Compound; Space group; System; Theory; Result
(21-31)-oriented PrPt5 surface; P6/mmm; -; DFT (r2SCAN); work function Φ 4.66 eV
(10-14)-oriented CNZr2 surface; R-3m; -; DFT (r2SCAN); r2SCAN-calculated fluorine adsorption energy ΔE_F -1.75 eV
Mg4STe3; I-42m; -; r²SCAN+rVV10; magnetization M 0.00 μB per atom
MoW; Fd-3m; C at an interstitial site; DFT (r2SCAN); "relaxation volume Ω_rel of an interstitial carbon atom 9.1 Å³; change in total cell magnetisation on addition of one carbon atom 0.00 μB"
Au2CaGa; Pnma; -; DFT (r2SCAN); magnetization M 0.00 μB per atom
CrMg3O36V16; P1; -; r²SCAN+U; "rigidity modulus 42 GPa; Young modulus 106 GPa"
B2CoSc; Pnma; -; DFT (r2SCAN); formation energy -0.66 eV/atom
Bi2Yb; Cmcm; -; r²SCAN+rVV10; incompressibility 49 GPa
Ga3InTe4; P6_3mc; -; hybrid DFT (HSE06); "computed Eg^dir 1.19 eV; computed Eg^SOC 0.80 eV"
Ca5V3O12; Pnma; -; DFT (r2SCAN); "mass density 3.22 g/cm^3; decomposition energy (negative if stable) -9 meV atom⁻¹; E_coh per atom 6.02 eV/atom; D(EF) 0.44 per eV per atom"
Fe5Ga; Cmmm; -; DFT (r2SCAN); mean energy for a set of vacant lattice sites 0.98 eV
Hg4Te3S; P-4m2; face: (1 1 4); r²SCAN+rVV10; contribution of {114} to the surface area of the equilibrium crystal shape (ECS) 32 %
La2Zr2O7; Fd-3m; -; the study of doping limits (r²SCAN, against HSE06's band edges); "n-type Fermi-level pinning position below the conduction band edge 0.83 eV; EF − EV at the p-type doping limit 1.29 eV"
Bi2RhSr; Immm; -; r²SCAN+rVV10; atomic volume 27.1 Å^3/atom
Cd3S4Zn; P-43m; -; G0W0@r²SCAN (with r²SCAN's spin-orbit coupling added); "computed G0W0+SOC direct band gap 2.58 eV; computed difference between the direct and fundamental band gaps (G0W0+SOC) 0.00 eV"
Ba2MgSi2O7; P-421m; -; a hybrid's calculation of manganese's light (HSE06 ΔSCF on r²SCAN+U's structure, scaled to measurement); emission energy Eem of Mn²⁺ 2.263 eV
Mg13Pt2; P-1; -; DFT (r2SCAN); "mass density 3.72 g/cm^3; decomposition energy (negative if stable) 42 meV atom⁻¹; E_coh per atom 2.53 eV/atom; D(EF) 0.34 per eV per atom"
Mg6YZr; P4/mmm; -; r²SCAN+rVV10; "maximum atomic magnetic moment μ_max 1.15 μB; magnetic polarization J 0.00 T; absolute spin polarisation at the Fermi level 0.00 %"
(112)-oriented Al5CuMo2 surface; P4/mmm; -; DFT (r2SCAN); r2SCAN-calculated fluorine adsorption energy ΔE_F -1.534 eV
Ag12Zn11In12HfSe36; P1; -; r²SCAN+rVV10; magnetization M 0.00 μB per atom
(112)-oriented HfNi2Si3 surface; I4/mmm; non-spin-polarized; DFT (r2SCAN); surface energy per unit area 2.01 J/m²
Co6Ga5Ge; Cmmm; -; DFT (r2SCAN); "net transport spin polarization along the majority-spin direction 0.00 %; ωp,min over all directions 3.87 eV; ωp (maximum over directions) 4.84 eV; ρλ product 16.5 10⁻¹⁶ Ω m²; ρλ along the best axis 12.5 10⁻¹⁶ Ω m²; resistivity × electron MFP, worst axis 19.7 10⁻¹⁶ Ω m²"
(112)-oriented B2W3 surface; I4_1/amd; -; the study of adsorption in HSE06+D4 (starting from r²SCAN's structures); HSE06-D4 Ead of H -0.915 eV
Co2Fe5; C2/m; -; DFT (r2SCAN); "rigidity modulus 102 GPa; Young modulus 260 GPa"